| compound | space group | theory | result | measured |
|---|---|---|---|---|
| SrV3O8 | C2/m | r2SCAN+DMFT at 600 K, paramagnetic | largest DMFT instantaneous local moment m_inst along the spin quantisation axis 1.52 Bohr magnetons; DMFT long-time local moment along one axis in the paramagnetic state, maximum over sites 0.97 Bohr magnetons | - |
| Ba4FeNbO8 | P21/c | PBEsol+DMFT at 600 K, paramagnetic | largest DMFT instantaneous local moment m_inst along the spin quantisation axis 4.67 Bohr magnetons; DMFT long-time local moment along one axis in the paramagnetic state, maximum over sites 4.64 Bohr magnetons; paramagnetic DFT+DMFT gap 2.42 eV | - |
| monoclinic KCuPO4·H2O | P21/c | PBEsol+DMFT at 600 K, paramagnetic | largest DMFT instantaneous local moment m_inst along the spin quantisation axis 0.94 Bohr magnetons; local magnetic moment at long times in dynamical mean-field theory 0.86 Bohr magnetons | - |
| rhombohedral Ni4BaO8 | R-3m | r2SCAN+DMFT at 600 K, paramagnetic | largest DMFT instantaneous local moment m_inst along the spin quantisation axis 1.83 Bohr magnetons; DMFT long-time local moment along one axis in the paramagnetic state, maximum over sites 1.76 Bohr magnetons | - |
| angelellite (Fe4O11As2) | - | PBEsol+DMFT at 600 K, paramagnetic | largest DMFT instantaneous local moment m_inst along the spin quantisation axis 4.75 Bohr magnetons; DMFT long-time local moment along one axis in the paramagnetic state, maximum over sites 4.73 Bohr magnetons; paramagnetic DFT+DMFT gap 3.7 eV | - |
| monoclinic Mn2Na2S3 | C2/c | r2SCAN+DMFT at 600 K, paramagnetic | largest DMFT instantaneous local moment m_inst along the spin quantisation axis 4.75 Bohr magnetons; DMFT long-time local moment along one axis in the paramagnetic state, maximum over sites 4.72 Bohr magnetons; paramagnetic DFT+DMFT gap 3.12 eV | - |
| Sr4RuNbO8 | Cmmm | PBEsol+DMFT at 600 K, paramagnetic | largest DMFT instantaneous local moment m_inst along the spin quantisation axis 1.39 Bohr magnetons; DMFT long-time local moment along one axis in the paramagnetic state, maximum over sites 0.89 Bohr magnetons; charge gap of the paramagnetic DMFT solution 0.6 eV | - |
| 6H-MnSrO3 | - | PBEsol+DMFT at 600 K, paramagnetic | largest DMFT instantaneous local moment m_inst along the spin quantisation axis 3.12 Bohr magnetons; DMFT long-time local moment along one axis in the paramagnetic state, maximum over sites 2.91 Bohr magnetons; charge gap of the paramagnetic DMFT solution 1.8 eV | MnSrO3 (4H hexagonal perovskite, P63/mmc): band gap = 2.5 eV (film, UV-Vis transmission) |
| monoclinic NiCu2SiO5 | C2/m | PBEsol+DMFT at 600 K, paramagnetic | largest DMFT instantaneous local moment m_inst along the spin quantisation axis 1.92 Bohr magnetons; DMFT long-time local moment along one axis in the paramagnetic state, maximum over sites 1.89 Bohr magnetons; paramagnetic DFT+DMFT gap 3.21 eV | - |
| La2MnTiO6 | P21/c | PBEsol+DMFT at 600 K, paramagnetic | largest DMFT instantaneous local moment m_inst along the spin quantisation axis 4.80 Bohr magnetons; DMFT long-time local moment along one axis in the paramagnetic state, maximum over sites 4.78 Bohr magnetons; paramagnetic DFT+DMFT gap 2.43 eV | - |
| orthorhombic V4O9 | Pnma | PBEsol+DMFT at 600 K, paramagnetic | largest DMFT instantaneous local moment m_inst along the spin quantisation axis 1.62 Bohr magnetons; DMFT long-time local moment along one axis in the paramagnetic state, maximum over sites 0.93 Bohr magnetons; paramagnetic DFT+DMFT gap 0.0 eV | - |
| FeSiO3 | C2/c | PBEsol+DMFT at 600 K, paramagnetic | largest DMFT instantaneous local moment m_inst along the spin quantisation axis 3.89 Bohr magnetons; DMFT long-time local moment along one axis in the paramagnetic state, maximum over sites 3.87 Bohr magnetons; paramagnetic DFT+DMFT gap 3.29 eV | - |
| Mg3NiO4 | Pm-3m | r2SCAN+DMFT at 600 K, paramagnetic | largest DMFT instantaneous local moment m_inst along the spin quantisation axis 1.90 Bohr magnetons; DMFT long-time local moment along one axis in the paramagnetic state, maximum over sites 1.87 Bohr magnetons; paramagnetic DFT+DMFT gap 5.4 eV | - |
| tetragonal Co2MgK3F9 | P4/mmm | PBEsol+DMFT at 600 K, paramagnetic | largest DMFT instantaneous local moment m_inst along the spin quantisation axis 2.94 Bohr magnetons; DMFT long-time local moment along one axis in the paramagnetic state, maximum over sites 2.90 Bohr magnetons; paramagnetic DFT+DMFT gap 5.28 eV | - |
| orthorhombic CrBaF5 | P212121 | r2SCAN+DMFT at 600 K, paramagnetic | largest DMFT instantaneous local moment m_inst along the spin quantisation axis 3.00 Bohr magnetons; DMFT long-time local moment along one axis in the paramagnetic state, maximum over sites 2.92 Bohr magnetons | - |
| ilmenite-type TiCoO3 | - | r2SCAN+DMFT at 600 K, paramagnetic | largest DMFT instantaneous local moment m_inst along the spin quantisation axis 2.87 Bohr magnetons; DMFT long-time local moment along one axis in the paramagnetic state, maximum over sites 2.84 Bohr magnetons | - |
| Cu2NiO3 | Pmmn | r2SCAN+DMFT at 600 K, paramagnetic | largest DMFT instantaneous local moment m_inst along the spin quantisation axis 1.90 Bohr magnetons; DMFT long-time local moment along one axis in the paramagnetic state, maximum over sites 1.86 Bohr magnetons; paramagnetic DFT+DMFT gap 3.0 eV | - |
| wurtzite MnO | - | PBEsol+DMFT at 600 K, paramagnetic | largest DMFT instantaneous local moment m_inst along the spin quantisation axis 4.82 Bohr magnetons; DMFT long-time local moment along one axis in the paramagnetic state, maximum over sites 4.80 Bohr magnetons; charge gap of the paramagnetic DMFT solution 2.2 eV | MnO (manganosite, Fm-3m): band gap = 3.6 eV |
| monoclinic Cr2F5 | C2/c | r2SCAN+DMFT at 600 K, paramagnetic | largest DMFT instantaneous local moment m_inst along the spin quantisation axis 3.96 Bohr magnetons; DMFT long-time local moment along one axis in the paramagnetic state, maximum over sites 3.93 Bohr magnetons; paramagnetic DFT+DMFT gap 3.8 eV | - |
| triclinic V2MnTeO7 | P-1 | PBEsol+DMFT at 600 K, paramagnetic | largest DMFT instantaneous local moment m_inst along the spin quantisation axis 4.81 Bohr magnetons; DMFT long-time local moment along one axis in the paramagnetic state, maximum over sites 4.79 Bohr magnetons; paramagnetic DFT+DMFT gap 1.14 eV | - |
| Li2Mn4N3 | P21/c | PBEsol+DMFT at 600 K, paramagnetic | largest DMFT instantaneous local moment m_inst along the spin quantisation axis 4.27 Bohr magnetons; DMFT long-time local moment along one axis in the paramagnetic state, maximum over sites 4.17 Bohr magnetons; charge gap of the paramagnetic DMFT solution 0.0 eV | - |